| Formula | Space group | Functional | Result | lab value |
|---|---|---|---|---|
| La2InO2 | I4/mmm | hybrid DFT (HSE06) | computed band gap 0.1 eV | - |
| ZnCoFe4O8 | F-43m | r2SCAN+U | net moment 1.2 μB/atom | Co0.5Zn0.5Fe2O4 (alloy, Fd-3m): saturation moment per atom = 0.8286 μB (nanostructure, 4 K, VSM to 10 T) |
| TbPdIn | P-62m | DFT (r2SCAN) | density 9.65 g/cm³; energy above competing phases -39 meV/atom; states at Fermi level 0.82 per eV per atom | - |
| As2Te2Se | R-3m | r2SCAN+rVV10 | energy of formation -0.1 eV/atom | - |
| rutile titanium dioxide | - | Boltzmann equation in r2SCAN | mean width of the phonons, as a share of their frequency, at 300 K by the Boltzmann equation in r2SCAN 19.40 % | - |
| K2AgP | Cmcm | DD-r2SCANH with spin-orbit coupling | computed band gap 2.3 eV | - |
| RbBiTe2 | R-3m | r2SCAN+rVV10 | energy of formation -0.7 eV/atom | - |
| Nb3Pd | Cmmm | DFT (PBEsol) | energy of formation -0.2 eV/atom | - |